Computed values

Compound  Space group  Case  Functional  Remark  Result  expt.
hexagonal VMoSe2S2  P-6m2  -  r2SCAN+rVV10  -  ρ_calc 5.33 g/cc; decomposition energy (negative if stable) 39 meV/atom; cohesive energy 4.64 eV/atom; density of states at the Fermi energy 0.21 per eV per atom  -
monoclinic Ag2HgSnTe3S(010) surface  Cm  sites: 1  the study of adsorption in the RPA (on RPBE's orbitals and r2SCAN's structures)  -  adsorption energy of CO in the random phase approximation -0.01 eV  -
cubic intermetallic Li2CuSn(110) surface  F-43m  -  r2SCAN meta-GGA  -  work function 4.00 eV  -
tetragonal intermetallic SrNi4Zn8(110) surface  I4/mmm  NSP calculation  r2SCAN meta-GGA  -  E_surf 1.18 J m⁻²  -
rhombohedral ZnPtF6 (zinc platinum fluoride)  R-3  -  r2SCAN meta-GGA  -  atomic volume 12.3 Å³ per atom  volume 12.37 Å³/atom (diffraction)
LiCa4Ag3  Pmm2  -  GGA-PBEsol  -  magnetization M 0.00 Bohr magnetons per atom  -
orthorhombic ErCrO3 (erbium orthochromite)  Pnma  (121)-oriented surface  HSE06, as a correction to r2SCAN+U+rVV10  about 0.4 eV less on a face of like energy; 4f levels left out  ionization potential from the HSE06 hybrid functional 6.85 eV; HSE06 electron affinity of the most stable surface 2.41 eV  -
orthorhombic Ca3Pd4As4 (calcium palladium arsenide)  Immm  -  r2SCAN meta-GGA  -  E_f -0.94 eV/atom  -